First-principles data

xenotime YPO4 (I41/amd)
functional: PBEsol
cell parameter a: 6.883 Å
lattice parameter c: 6.006 Å
D_calc: 4.292 g/cm3
average nearest-neighbour interatomic distance: 1.673 Å
average nearest-neighbor distance around P (CN = 4): 1.549 Å
lab value: a = 6.89, c = 6.04 Å (xenotime), density = 4.307 g/cm³ (xenotime (zircon type), 299 K, X-ray density, X-ray diffraction)

tetragonal MoTa (No. 129)
functional: PBEsol
cell parameter a: 3.183 Å
lattice parameter c: 6.458 Å
D_calc: 14.05 g/cm3
average nearest-neighbour interatomic distance: 2.745 Å

cubic cadmium sulfide (No. 216), at 0.5 gigapascals
functional: PBEsol
cell parameter a: 5.802 Å
D_calc: 4.913 g/cm3
average nearest-neighbour interatomic distance: 2.512 Å
minimum first-shell distance around S: 2.512 Å
longest S–X distance (X = first-shell neighbor): 2.512 Å
ΔV/V0: -0.769 %
lab value: CdS (cubic, F-43m) at ambient pressure: density = 4.82 g/cm³; CdS (zincblende, F-43m) at ambient pressure: a = 5.82 Å (synthetic)

loellingite iron diarsenide, at 10 gigapascals
functional: PBEsol
cell parameter a: 5.175 Å
lattice parameter b: 5.813 Å
lattice parameter c: 2.774 Å
D_calc: 8.185 g/cm3
average nearest-neighbour interatomic distance: 2.285 Å
minimum first-shell distance around Fe: 2.285 Å
lab value: FeAs2 (Pnnm): a = 5.301, b = 5.986, c = 2.882 Å (diffraction, on the paper's own axes); FeAs2 (loellingite, Pnnm) at ambient pressure: density = 7.477 g/cm³ (X-ray density)

α-Sn (Fd-3m)
functional: r2SCAN
cell parameter a: 6.568 Å
D_calc: 5.566 g/cm3
average nearest-neighbour interatomic distance: 2.844 Å
minimum first-shell distance around Sn: 2.844 Å
longest Sn–X distance (X = first-shell neighbor): 2.844 Å
lab value: a = 6.46 Å (gray tin, diamond, 298 K), density = 5.76 g/cm³ (gray)

theta-tantalum nitride (No. 187), at 6 gigapascals
functional: r2SCAN
cell parameter a: 2.919 Å
lattice parameter c: 2.871 Å
D_calc: 15.28 g/cm3
average nearest-neighbour interatomic distance: 2.214 Å
minimum first-shell distance around Ta: 2.214 Å
longest Ta–X distance (X = first-shell neighbor): 2.214 Å
lab value: TaN (P-6m2) at ambient pressure: a = 2.938, c = 2.883 Å (diffraction); TaN (hexagonal, P-62m) at ambient pressure: density = 14.1 g/cm³ (directly measured, not X-ray density)

rock-salt SrTe (Fm-3m)
functional: PBEsol
cell parameter a: 6.615 Å
D_calc: 4.938 g/cm3
average nearest-neighbour interatomic distance: 3.308 Å
lab value: a = 6.66 Å (cF8), density = 4.83 g/cm³ (rock-salt)

hcp Mg (P63/mmc), +1.5% biaxial strain in the (0001) plane
functional: PBEsol
cell parameter a: 3.229 Å
lattice parameter c: 5.105 Å
D_calc: 1.751 g/cm3
average nearest-neighbour interatomic distance: 3.161 Å
minimum first-shell distance around Mg: 3.161 Å
longest Mg–X distance (X = first-shell neighbor): 3.229 Å
lab value: unstrained Mg (HCP, P63/mmc): density = 1.74 g/cm³ (298 K); unstrained Mg (cph, P63/mmc): a = 3.21, c = 5.21 Å

trigonal Al2GaNP2 (No. 156)
functional: r2SCAN
cell parameter a: 3.606 Å
lattice parameter c: 9.008 Å
D_calc: 3.267 g/cm3
average nearest-neighbour interatomic distance: 2.154 Å
minimum first-shell distance around P: 2.277 Å
longest P–X distance (X = first-shell neighbor): 2.354 Å

L10 PtZn (P4/mmm), at 5 GPa
functional: PBEsol
cell parameter a: 2.819 Å
lattice parameter c: 3.439 Å
D_calc: 15.82 g/cm3
average nearest-neighbour interatomic distance: 2.632 Å
minimum first-shell distance around Zn: 2.632 Å
longest Zn–X distance (X = first-shell neighbor): 2.819 Å
lab value: PtZn (P4/mmm) at ambient pressure: a = 2.864, c = 3.51 Å (diffraction)

MgMoN2 (P63/mmc)
functional: PBEsol
cell parameter a: 2.899 Å
lattice parameter c: 10.51 Å
D_calc: 6.440 g/cm3
average nearest-neighbour interatomic distance: 2.118 Å
minimum first-shell distance around Mg: 2.147 Å
longest Mg–X distance (X = first-shell neighbor): 2.147 Å
lab value: a = 2.911, c = 10.55 Å (298 K, diffraction)

chalcopyrite N2NaP (No. 122)
functional: PBEsol
cell parameter a: 4.974 Å
lattice parameter c: 7.020 Å
D_calc: 3.135 g/cm3
average nearest-neighbour interatomic distance: 1.835 Å
minimum first-shell distance around P: 1.646 Å
longest P–X distance (X = first-shell neighbor): 1.646 Å
lab value: a = 4.972, c = 6.976 Å (diffraction)

zinc-blende cadmium selenide (No. 216), at 1 gigapascals
functional: PBEsol
cell parameter a: 6.045 Å
D_calc: 5.755 g/cm3
average nearest-neighbour interatomic distance: 2.618 Å
minimum first-shell distance around Se: 2.618 Å
longest Se–X distance (X = first-shell neighbor): 2.618 Å
ΔV/V0: -1.806 %
lab value: CdSe (zincblende, F-43m) at ambient pressure: density = 5.74 g/cm³ (300 K); CdSe (β (cubic), F-43m) at ambient pressure: a = 6.05 Å

wurtzite GeSi
functional: r2SCAN
cell parameter a: 3.903 Å
lattice parameter c: 6.452 Å
D_calc: 3.929 g/cm3
average nearest-neighbour interatomic distance: 2.396 Å
minimum first-shell distance around Ge: 2.396 Å
longest Ge–X distance (X = first-shell neighbor): 2.413 Å

tetragonal C2SiTi (No. 115), -2% isotropic strain within the (110) plane
functional: PBEsol
cell parameter a: 3.176 Å
lattice parameter c: 9.043 Å
D_calc: 3.644 g/cm3
average nearest-neighbour interatomic distance: 1.928 Å
minimum first-shell distance around Si: 1.889 Å
longest Si–X distance (X = first-shell neighbor): 1.913 Å

fluorite-type cobalt disilicide, at 20 gigapascals
functional: PBEsol
cell parameter a: 5.164 Å
D_calc: 5.553 g/cm3
average nearest-neighbour interatomic distance: 2.236 Å
minimum first-shell distance around Si: 2.236 Å
longest Si–X distance (X = first-shell neighbor): 2.236 Å
ΔV/V0: -8.168 %
lab value: CoSi2 (cubic, Fm-3m) at ambient pressure: density = 4.95 g/cm³; CoSi2 (fluorite, Fm-3m) at ambient pressure: a = 5.36 Å (298 K)

tetragonal Cu2LaSi2 (No. 139)
functional: PBEsol
cell parameter a: 4.102 Å
lattice parameter c: 9.848 Å
D_calc: 6.458 g/cm3
average nearest-neighbour interatomic distance: 2.550 Å
lab value: a = 4.152, c = 9.932 Å (ThCr2Si2 type, powder, 300 K, X-ray diffraction)

AlB2-type niobium diboride
functional: r2SCAN
cell parameter a: 3.103 Å
lattice parameter c: 3.320 Å
D_calc: 6.871 g/cm3
average nearest-neighbour interatomic distance: 2.008 Å
lab value: a = 3.089, c = 3.303 Å (AlB2 type (C32), ideal composition, X-ray diffraction), density = 6.9 g/cm³

AlB2-type scandium diboride, at 10 gigapascals
functional: PBEsol
cell parameter a: 3.086 Å
lattice parameter c: 3.424 Å
D_calc: 3.915 g/cm3
average nearest-neighbour interatomic distance: 2.011 Å
minimum first-shell distance around B: 1.782 Å
longest B–X distance (X = first-shell neighbor): 1.782 Å
lab value: ScB2 (AlB2 type, P6/mmm) at ambient pressure: a = 3.147, c = 3.516 Å (298 K); ScB2 (hexagonal, P6/mmm) at ambient pressure: density = 3.67 g/cm³ (theoretical density)

scheelite-type SrMoO4 (I41/a)
functional: PBEsol
cell parameter a: 5.390 Å
lattice parameter c: 11.90 Å
D_calc: 4.755 g/cm3
average nearest-neighbour interatomic distance: 1.908 Å
average nearest-neighbor distance around Mo (CN = 4): 1.777 Å
lab value: a = 5.395, c = 12.026 Å (diffraction), density = 4.662 g/cm³ (scheelite)

Li2CN2 (I4/mmm)
functional: PBEsol
cell parameter a: 3.658 Å
lattice parameter c: 8.694 Å
D_calc: 1.539 g/cm3
average nearest-neighbour interatomic distance: 1.563 Å
lab value: a = 3.69, c = 8.67 Å (tetragonal), density = 1.51 g/cm³ (tetragonal)

trigonal C2MoTa2V (No. 156)
functional: PBEsol
cell parameter a: 3.036 Å
lattice parameter c: 9.430 Å
D_calc: 11.75 g/cm3
average nearest-neighbour interatomic distance: 2.110 Å

Mg2Si (Fm-3m), +2.4% uniaxial strain along [111]
functional: r2SCAN
cell parameter a: 6.363 Å
D_calc: 1.978 g/cm3
average nearest-neighbour interatomic distance: 2.740 Å
minimum first-shell distance around Mg: 2.740 Å
longest Mg–X distance (X = first-shell neighbor): 2.801 Å
average transverse strain: -0.373 %
lab value: unstrained Mg2Si (Fm-3m): a = 6.338 Å; unstrained Mg2Si (cubic, Fm-3m): density = 1.94 g/cm³ (298 K)

InGaAlP3 (P3m1)
functional: PBEsol
cell parameter a: 3.952 Å
lattice parameter c: 9.723 Å
D_calc: 3.844 g/cm3
average nearest-neighbour interatomic distance: 2.386 Å
minimum first-shell distance around Ga: 2.365 Å
longest Ga–X distance (X = first-shell neighbor): 2.401 Å